Formula & Space group & Case & Theory & Remark & Result & measured \\
\hline
hexagonal Co6Si4Zr & P-6m2, No. 187 & point defect V_Si× (6-fold site), 33-atom cell & BLYP & - & N(E) within ~0.4 eV of EF 0.765 states/eV per atom; DOS spin polarization near EF -8.72 %; net spin magnetic moment per cell 2.489 μB; largest local spin magnetic moment μ_spin 0.452 μB & - \\
cubic MoV4Zr & F-43m, No. 216 & point defect v_Mo×, 24-atom cell & DFT-PBEsol & - & N(E) within ~0.4 eV of EF 1.353 states/eV per atom & - \\
orthorhombic Al6Co5Pt & Cmmm, No. 65 & - & DFT-r2SCAN & - & N(E) within ~0.4 eV of EF 0.370 states/eV per atom; DOS spin polarization near EF 44.14 %; largest local spin magnetic moment μ_spin 0.690 μB & - \\
trigonal Al3As2GaP2 & P3m1, No. 156 & point defect V_Al× (next to 1 As and 3 P), 32-atom cell & DFT-PBEsol & - & calculated largest energy gap near the Fermi level 1.111 eV; calculated occupied-unoccupied gap 0.000 eV & - \\
monoclinic As6Bi2Sn3 & Cm, No. 8 & point defect Pb_Sn (site 3 of 3), 1 in 9 & SOGGA & doubtful: it includes the strain energy of another functional's geometry & substitutional energy 0.16 eV & - \\
Mg5Se4Te & I-4m2 & (100) surface, 6.4 Å film & HSE12s & - & valence band maximum below the vacuum level 5.93 eV & - \\
hexagonal AsHfPd & P-62m, No. 189 & (10-10) face, 17.2 Å film & rev-vdW-DF2 & - & N(E) within ~0.2 eV of EF 0.632 states/eV per atom & - \\
tetragonal C5TaTi4 & I4/m, No. 87 & (0 0 1) face, 8.7 Å film & MS-B86bl & doubtful: it includes the strain energy of another functional's geometry & E_surf 1.64 J m-2 & - \\
Hg2WO4 & C2/c & neutral Hg vacancy, 28-atom cell, from the pure elements & DFT-HSE06 & doubtful: it includes the strain energy of another functional's geometry & defect formation energy 1.16 eV & - \\
cubic HfIr2Mn & Fm-3m, No. 225 & point defect Mn_Ir×, 32-atom cell, from the pure elements & DFT-r2SCAN & - & defect formation energy 1.65 eV & - \\
β-tellurium trioxide & - & point defect Ta_Te, 12.5% Ta & DFT-PBEsol & - & calculated largest energy gap near the Fermi level 1.564 eV; calculated occupied-unoccupied gap 0.000 eV & undoped TeO3 (VF3-type rhombohedral (phase I, beta-TeO3), R-3c): band gap 3.25 eV (powder) \\
hexagonal Ba3Sr & P-6m2, No. 187 & point defect Cs_Ba (next to 12 Ba), 1 in 27 & r2SCAN+SOC & doubtful: it includes the strain energy of another functional's geometry & substitutional energy 0.57 eV & - \\